{"formula": "CoCuSnBi", "sg": "P3m1", "xc": "PET-OMat-S (machine-learned potential)", "E_form [eV per atom]": 0.08}
{"formula": "Sc2AlN3", "sg": "Immm", "xc": "MACE-MPA-0 (machine-learned potential)", "E_form [eV per atom]": -1.63}
{"formula": "PtNiGeSi", "sg": "Pmn21", "case": "+3% uniaxial strain along [010]", "xc": "MACE-MPA-0 (machine-learned potential)", "energy relative to the unstrained structure [meV per atom]": 3.888, "stress along the uniaxial loading direction (positive for tension) [GPa]": 2.841}
{"formula": "ScBi2GaO6", "sg": "R3", "case": "-1% uniaxial strain along [0001]", "xc": "PBEsol", "energy relative to the unstrained structure [meV per atom]": 0.666, "stress along the uniaxial loading direction (positive for tension) [GPa]": -1.346}
{"formula": "monoclinic Ge4 Pd2 Pt1 Ru1", "sg": "Pm", "xc": "PBEsol", "DOS within ~0.2 eV of E_F [states/eV per atom]": 0.363}
{"formula": "fluorite TiO2", "sg": "Fm-3m", "case": "at 6 GPa", "xc": "PBEsol", "a [Å]": 4.752, "crystal density [g/cm^3]": 4.944, "average nearest-neighbor distance [Å]": 2.058, "mean bond length between the Ti site and its 8 nearest neighbours [Å]": 2.058, "experiment": "TiO2 (phase not stated) at ambient pressure: density 4.1 g/cm³"}
{"formula": "ZnSnO3", "sg": "C2/m", "xc": "rigid-ion Morse (force field)", "cell volume per atom [A^3/atom]": 12.1}
{"formula": "LiSrAlF6", "sg": "P312", "xc": "PBE", "cell volume per atom [A^3/atom]": 13.3}
{"formula": "monoclinic scandium oxide (Sc2O3)", "sg": "C2/m", "case": "ε_[001] = -1.2%, uniaxial", "xc": "r2SCAN", "a [Å]": 11.91, "unit-cell edge length b [Å]": 3.170, "lattice constant c [Å]": 6.696, "crystal density [g/cm^3]": 3.800, "average nearest-neighbor distance [Å]": 2.036, "d_min(Sc–first shell) [Å]": 2.006, "experiment": "unstrained Sc2O3 (cubic, Ia-3): density 3860 kg/m³"}
{"formula": "cubic nickel oxide (NiO)", "sg": "Fm-3m", "xc": "LDA", "remark": "not the ground state", "DOS within ~0.4 eV of E_F [states/eV per atom]": 1.159, "maximum site-projected spin moment [μ_B]": 0.000, "experiment": "ordered moment 1.77 μB (rocksalt (cubic), antiferromagnetic, for Ni)"}
{"formula": "hexagonal gallium nitride (GaN)", "sg": "P-6m2", "xc": "rev-vdW-DF2", "remark": "doubtful", "lattice constant c [Å]": 6.083}
{"formula": "4H-zinc sulfide", "case": "+1.6% (10-10) biaxial strain", "xc": "PBEsol", "cell volume per atom [A^3/atom]": 19.5, "experiment": "unstrained ZnS (4-layer polytype, P63mc): volume 19.81 Å³/atom (diffraction)"}
{"formula": "SrMg2N2", "sg": "P4mm", "case": "-1.5% uniaxial strain along [100]", "xc": "LDA", "calculated band gap E_g [eV]": 1.20}
{"formula": "tetragonal Nb1 Ru2 Si2 Sr1", "sg": "P4mm", "case": "cell parameters taken from SrHfRu2Si2", "xc": "PBE", "DOS within ~0.2 eV of E_F [states/eV per atom]": 0.759}
{"formula": "xenotime yttrium phosphate", "sg": "I41/amd", "case": "under +6.75% shear between [100] and [001]", "xc": "LDA", "remark": "without LO-TO splitting", "top zone-centre optical mode [cm^-1]": 1068, "experiment": "unstrained YPO4 (I41/amd): highest zone-centre phonon 1058 cm⁻¹ (Raman)"}
{"formula": "tetragonal In1 N2 Sc1", "sg": "P4/mmm", "case": "under +3.38% shear between [100] and [001]", "xc": "LDA", "calculated smallest direct gap [eV]": 0.760}
{"formula": "tetragonal ZrOS", "sg": "P4/nmm", "case": "-3% uniaxial strain along [110]", "xc": "PBEsol", "a [Å]": 3.529, "lattice constant c [Å]": 6.386, "crystal density [g/cm^3]": 5.821, "average nearest-neighbor distance [Å]": 2.343, "d_min(O–first shell) [Å]": 2.167, "longest center-to-vertex distance in the O coordination polyhedron [Å]": 2.167, "experiment": "unstrained ZrOS (cubic, P213): density 4.87 g/cm³"}
{"formula": "monoclinic Ni3 Pt1 Si4", "sg": "Pm", "case": "at p = 2.5 GPa", "xc": "PBE", "DOS within ~0.2 eV of E_F [states/eV per atom]": 0.294}
{"formula": "cubic Fe2 Th1", "sg": "Fd-3m", "case": "at p = 12 GPa", "xc": "PBEsol", "cell volume per atom [A^3/atom]": 14.6, "experiment": "Fe2 Th1 (I4/mmm) at ambient pressure: volume 26.69 Å³/atom (diffraction)"}
{"formula": "tetragonal Li2 O6 Si1 W1", "sg": "P4/m", "xc": "PBEsol", "cell volume per atom [A^3/atom]": 9.5}
{"formula": "SnSSe", "sg": "C2/m", "case": "+2% uniaxial strain along [010], other dimensions held", "xc": "PBEsol0", "calculated smallest direct gap [eV]": 2.119}
{"formula": "cubic K1 La1 O6 Ti2", "sg": "Fm-3m", "xc": "PBE", "calculated band gap E_g [eV]": 1.77}
{"formula": "trigonal Mo2 S3 Se1", "sg": "P3m1", "xc": "r²SCAN+rVV10", "remark": "doubtful: it includes the strain energy of another functional's geometry", "E_form [eV per atom]": -0.97}
{"formula": "trigonal O3 Sn1 Zn2", "sg": "P3m1", "xc": "SevenNet-0 (machine-learned potential)", "cell volume per atom [A^3/atom]": 14.6}
{"formula": "orthorhombic Ge1 Sc2 Te4", "sg": "Cmme", "xc": "PBEsol", "E_form [eV per atom]": -0.81}
{"formula": "monoclinic Co1 Fe3 Ni2", "sg": "C2/m", "case": "+2% axial strain along [001] at fixed cross-section", "xc": "PBE", "remark": "doubtful", "energy relative to the unstrained structure [meV per atom]": 4.304}
{"formula": "orthorhombic lanthanum monosilicide (LaSi)", "sg": "Cmcm", "case": "cell parameters taken from YbSi", "xc": "PBEsol", "remark": "without LO-TO splitting", "top zone-centre optical mode [cm^-1]": 419}
{"formula": "YScSi2O7", "sg": "C2", "case": "+3.6% biaxial strain in the (001) plane, other dimensions held", "xc": "r2SCAN", "remark": "without LO-TO splitting", "top zone-centre optical mode [cm^-1]": 1009}
{"formula": "trigonal Hg4 Se3 Te1", "sg": "P3m1", "xc": "Stillinger-Weber (force field)", "remark": "without LO-TO splitting", "top zone-centre optical mode [cm^-1]": 212}
{"formula": "hexagonal Al3 C4 Hf1 Nb1", "sg": "P-6m2", "xc": "PET-OMat-S (machine-learned potential)", "E_form [eV per atom]": -0.41}
{"formula": "tetragonal Ge2 I1 P1 Zr2", "sg": "P4mm", "xc": "PET-MAD-S 1.6 (machine-learned potential)", "Hill shear modulus [GPa]": 37.55, "Young's modulus (Voigt–Reuss–Hill average) [GPa]": 88.52, "elastic stiffness c11 [GPa]": 179.0, "elastic stiffness c12 [GPa]": 52.25, "elastic stiffness c13 [GPa]": 19.82, "elastic stiffness c33 [GPa]": 29.20}
{"formula": "TaSbS5", "sg": "I4mm", "xc": "LAK", "DOS within ~0.2 eV of E_F [states/eV per atom]": 0.429}